DFT results

Q: What does HSE12 give for the (010) surface of Mg5CdS6 [C2/m] (5.5 Å film)?
A: The calculated band gap E<sub>g</sub> is 1.50 eV.

Task: estimate the DFT (r2SCAN) result for cubic Li<sub>4</sub>V<sub>4</sub>Os<sub>4</sub>SnPb<sub>3</sub> [P-43m, #215].
Answer: calculated band gap E<sub>g</sub> 0.36 eV

Q: What does HISS give for cubic VMo<sub>3</sub>(110) surface [Fm-3m, #225] (thickness t = 8.7 Å)?
A: The calculated band gap E<sub>g</sub> is 0.00 eV.

Task: estimate the hybrid DFT (HSE06) result for cubic Cs<sub>2</sub>AgGaCl<sub>6</sub>(110) surface [Fm-3m, #225] (thickness t = 10.8 Å).
Answer: calculated band gap E<sub>g</sub> 3.06 eV

Task: estimate the hybrid DFT (HSE06) result for tetragonal TiIr [P4/mmm, #123].
Answer: calculated band gap E<sub>g</sub> 0.00 eV
Experimentally, TiIr (phase not stated) has a band gap of 0 eV (a metal, no gap).

Q: What does hybrid DFT (HSE06) give for a (110) film of W5As4 (about 14 Å thick, with Bi for the outermost As)?
A: The calculated band gap E<sub>g</sub> is 0.00 eV.

Q: What does MS0 give for orthorhombic SnPtO<sub>4</sub>(010) surface [Cmmm, #65] (thickness t = 6.6 Å)?
A: The calculated band gap E<sub>g</sub> is 0.00 eV.

Task: estimate the HSEsol result for tetragonal Ti<sub>3</sub>PdNi<sub>2</sub> [P4/mmm, #123].
Answer: calculated band gap E<sub>g</sub> 0.00 eV

Task: estimate the B3LYP result for monoclinic InGa<sub>5</sub>P<sub>2</sub>As<sub>4</sub> [Pm, #6].
Answer: calculated band gap E<sub>g</sub> 1.62 eV

Q: What does hybrid DFT (HSE06) give for the (11-20) surface of TaRuGe [P-6m2] (8.5 Å film)?
A: The calculated band gap E<sub>g</sub> is 0.00 eV.

Q: What does DFT (r2SCAN) give for tetragonal Cs<sub>2</sub>PtHgBr<sub>6</sub>(100) surface [I4/mmm, #139] (thickness t = 7.8 Å)?
A: The calculated band gap E<sub>g</sub> is 1.86 eV.

Task: estimate the PBE0 result for tetragonal AgIn<sub>5</sub>Se<sub>8</sub> [P-42m, #111].
Answer: calculated band gap E<sub>g</sub> 1.76 eV
Measurements on it find a band gap of 1.1 eV (polycrystal, UV-vis absorption edge).

Q: What does hybrid DFT (HSE06) give for tetragonal Ru<sub>2</sub>IrSi<sub>3</sub>(110) surface [P4/mmm, #123] (thickness t = 6.3 Å)?
A: The calculated band gap E<sub>g</sub> is 0.00 eV.

Q: What does HSE12s give for a sheet of monoclinic Pt<sub>4</sub>S<sub>3</sub>Se<sub>5</sub> [Pm, #6] (layer count 1)?
A: The calculated band gap E<sub>g</sub> is 2.06 eV.

Task: estimate the HISS result for orthorhombic InGa<sub>2</sub>As<sub>3</sub>(110) surface [C222<sub>1</sub>, #20] (thickness t = 16.5 Å).
Answer: calculated band gap E<sub>g</sub> 1.59 eV

Q: What does DFT-PBEsol give for tetragonal Fr<sub>2</sub>PtH<sub>2</sub>(100) surface [I4/mmm, #139] (thickness t = 6.6 Å)?
A: The calculated band gap E<sub>g</sub> is 0.00 eV.

Task: estimate the SCAN result for tetragonal Fe<sub>6</sub>CoPt [P4/mmm, #123].
Answer: calculated band gap E<sub>g</sub> 0.00 eV

Q: What does MS1 give for a (110) film of CaSnO3 (about 12 Å thick (on the ordered crystal's own axes), with Pb for the outermost Ca)?
A: The calculated band gap E<sub>g</sub> is 2.39 eV.

Task: estimate the hybrid DFT (HSE06) result for Zr3Co [Cmcm].
Answer: calculated band gap E<sub>g</sub> 0.00 eV

Q: What does DFT-PBEsol give for monoclinic La<sub>3</sub>Al<sub>4</sub>Ge<sub>2</sub> [C2/m, #12]?
A: The calculated band gap E<sub>g</sub> is 0.00 eV.

Task: estimate the hybrid DFT (HSE06) result for tetragonal Au<sub>5</sub>Sn<sub>4</sub> [I4/m, #87].
Answer: calculated band gap E<sub>g</sub> 0.00 eV

Task: estimate the hybrid DFT (HSE06) result for tetragonal YbCu<sub>2</sub>Si<sub>2</sub>(100) surface [I4/mmm, #139] (thickness t = 3.9 Å).
Answer: calculated band gap E<sub>g</sub> 0.00 eV
When bulk YbCu2Si2 (ThCr2Si2 type, I4/mmm) is measured, the band gap is 0 eV (a metal, no gap).

Task: estimate the DFT-PBEsol result for a (101) film of YAuBi<sub>2</sub> (approximately 8 Å in thickness, {112}-oriented in the parent tetragonal frame, phosphorus in place of the outermost bismuth).
Answer: calculated band gap E<sub>g</sub> 0.00 eV

Task: estimate the hybrid DFT (HSE06) result for the (100) surface of Ni2HfGe2 [I4/mmm] (3.8 Å film).
Answer: calculated band gap E<sub>g</sub> 0.00 eV

Q: What does hybrid DFT (HSE06) give for Pt [I4/mmm]?
A: The calculated band gap E<sub>g</sub> is 0.00 eV.
Measurements on Pt (phase not stated) find a band gap of 0 eV (a metal, no gap).

Task: estimate the hybrid DFT (HSE06) result for trigonal ZrNiAuAl(10-10) surface [P-3m1, #164] (thickness t = 7.4 Å).
Answer: calculated band gap E<sub>g</sub> 0.00 eV

Q: What does PBEsol+DMFT give for cubic CrMnCoSi [F-43m, #216]?
A: The calculated band gap E<sub>g</sub> is 0.00 eV.

Task: estimate the hybrid DFT (HSE06) result for orthorhombic TaWMo<sub>2</sub> [Immm, #71].
Answer: calculated band gap E<sub>g</sub> 0.00 eV

Q: What does r2SCAN+D3(BJ) give for a sheet of Hf2TiS2Se4 [C2/m] (2 layers)?
A: The calculated band gap E<sub>g</sub> is 0.42 eV.

Q: What does hybrid DFT (HSE06) give for monoclinic KGeF<sub>2</sub>Cl [P2<sub>1</sub>/m, #11]?
A: The calculated band gap E<sub>g</sub> is 4.29 eV.

Q: What does DFT-PBEsol give for the (010) surface of Sc2Pt2Ga3Al [Cm] (6.3 Å film)?
A: The calculated band gap E<sub>g</sub> is 0.00 eV.

Task: estimate the r2SCAN+SOC result for orthorhombic Pt<sub>3</sub>Cu<sub>2</sub>In [Cmmm, #65].
Answer: calculated band gap E<sub>g</sub> 0.00 eV